Calculated properties

At the r2SCAN level, a neutral Se interstitial in Rb2SeF4Br2 [I4/mmm] (36-atom cell, from the pure elements) shows a ΔE_f of 1.1 eV.

At the PBEsol level, the (001) surface of RuNiGeSi [P21] (9.3 Å film) shows a mean density of states in a window of roughly ±0.2 eV centred on E_F of 0.461 states/eV per atom.

According to PBEsol, Cr substituting for Ta in Ta2GaC MAX phase [P63/mmc] (1 in 16) has a mean density of states in a window of roughly ±0.4 eV centred on E_F of 0.392 states/eV per atom.

At the PBEsol level, MnB4 [Pnnm] shows a volume of 7 Å^3/atom. As measured, MnB4 (C2/m) has a volume of 7.33 Å³/atom (diffraction).

At the HSE06 level, MoCr4 [#87] (remark: doubtful: the average over energy may be far from the value at the Fermi level itself, and can even change the other way) shows a mean density of states in a window of roughly ±0.4 eV centred on E_F of 0.466 states/eV per atom.

At the HSE06 level, ordered Mg0.2Cd0.8S(11-20) [#160] (film 6.2 angstroms in thickness) shows a conduction band minimum below the vacuum level of 3.6 eV.

According to PBEsol, a neutral Si vacancy in MnAlSi [Pnma] (24-atom cell, from the pure elements) has a ΔE_f of 3.3 eV.

According to PBEsol, Y4RhNi [#15] has a mean density of states in a window of roughly ±0.4 eV centred on E_F of 1.055 states/eV per atom.

According to r2SCAN, HfPdNi [I4mm] has a ΔH_f of -0.6 eV/atom.

According to HSE06, CuAl7 [#225] has a mean density of states in a window of roughly ±0.4 eV centred on E_F of 0.309 states/eV per atom.

At the r2SCAN level, Lu2Ge2O7(110) [#12] (film 16.1 angstroms in thickness) shows a computed E_g of 4.2 eV.

At the HSE06 level, layered LiNbO2 shows a computed largest E_g near the Fermi energy of 2.577 eV and a computed E_gap (HOMO-LUMO) of 2.394 eV.